Calculated properties

Ti-Mo compound TiMo₃ [Cmmm] / DFT (PBE) / mean atomic volume: 16.0 Å³/atom
LuAuGe (lutetium gold germanide) [P6₃mc] / RPBE / mean atomic volume: 21.1 Å³/atom; vs experimental value: volume 19.68 Å³/atom (diffraction)